DFT results

ordered In₀.₅Al₀.₅P₀.₅As₀.₅ [P3m1, no. 156] by revTPSS -> volume 24 Å³/atom
chromium gallium carbide MAX phase by SevenNet-0 (machine-learned potential) -> shear modulus (Hill average) 40.64 GPa, Young's modulus (Hill average) 111.5 GPa, elastic constant C11 176.5 GPa, elastic constant C12 104.4 GPa, elastic constant C13 130.5 GPa, elastic constant C33 265.4 GPa
Cl6 Cs1 V1 [F-43m, no. 216] by LDA -> calculated smallest direct gap 0.642 eV
F6 Mg1 V1 [C2/m, no. 12] by HISS -> magnetic moment 0.1 μB/atom
hcp rubidium [P6₃/mmc, no. 194] by LDA -> density of states within about 0.2 eV of the Fermi level 0.876 states/eV per atom, mean Fermi velocity 6.435 10⁵ m/s, energy relative to the bcc structure 3.51 meV/atom
ScTaPt4Ga2 [P-6m2] by HSE06 -> density of states within about 0.2 eV of the Fermi level 0.348 states/eV per atom
SrNb2O6 [P-31m], -1.6% biaxial strain in the (0001) plane by HSE06 -> strain normal to the (0001) plane 1.634 %
MgPb2Zn3Te6 [Pmm2] by PET-OMat-S (machine-learned potential) (remark: without LO-TO splitting) -> highest zone-center phonon 263 cm-1
Ag2 Mn2 Ni1 O6 [R3, no. 146], at 6 GPa by evGW@r2SCAN -> calculated band gap 3.6 eV
PbGeSi4N8 [I-4] by PET-OMat-S (machine-learned potential) -> formation energy -0.5 eV/atom
In2O3 [Cmc21], +1.5% biaxial strain in the (001) plane by PET-MAD-S 1.6 (machine-learned potential) -> volume 20 Å³/atom [observed: unstrained In2O3 (R-3c): volume = 12.61 Å³/atom (diffraction)]
Al1 As4 Ga4 N1 [R3m, no. 160] by PET-MAD-S 1.6 (machine-learned potential) -> lowest optical phonon at the zone centre (negative if imaginary) 46.25 cm⁻¹
Co3 Ni1 Ru3 [I4mm, no. 107] by PBEsol -> volume 12 Å³/atom
ordered CdS₀.₂Se₀.₂Te₀.₆ [R3m, no. 160], +1.5% biaxial strain in the (0001) plane by HSE06 -> volume 33 Å³/atom
Al1 Gd3 O1 [P-4m2, no. 115] by PBEsol -> density of states within about 0.4 eV of the Fermi level 1.062 states/eV per atom, largest spin moment on one atom 6.918 μB
ordered Ba₀.₇₅Ca₀.₂₅S [P4/mmm, no. 123], on the lattice of Ba3CaSe4 by WC -> calculated band gap 2.2 eV
Mg3Be4S3Te4 [R3m] by HSE06 -> calculated band gap 1.9 eV
La4FeCuCo2Ge8 [Cm], at 2.5 GPa by r2SCAN -> density of states within about 0.4 eV of the Fermi level 0.500 states/eV per atom
Si6H22N2O6P2 [P21/c] by TASK (remark: doubtful) -> hole mass (harmonic mean over directions) 4.058 m_e
Na2Hg2CaBi2 [R-3m], +2% biaxial strain in the (0001) plane by PBEsol -> calculated band gap 0.0 eV
Cu1 Mo1 Ti6 [Pmmm, no. 47] by r2SCAN -> density of states within about 0.4 eV of the Fermi level 1.276 states/eV per atom, energy relative to the I4/mmm order 3.667 meV/atom
Ge2 Pd3 Si2 Zr1 [Pm, no. 6], on the lattice of ZrCo3Ge2Si2 by r2SCAN -> bulk modulus 250 GPa
Ca1 La1 P1 S1 [R-3m, no. 166] by HSE06 -> calculated band gap 2.5 eV
Bi2 S2 Sb1 [C2/m, no. 12], +4.5% biaxial strain in the (001) plane, other dimensions held by CHGNet 0.3.0 (machine-learned potential) -> energy relative to the unstrained cell 9.665 meV/atom, mean in-plane stress, positive in tension 1.042 GPa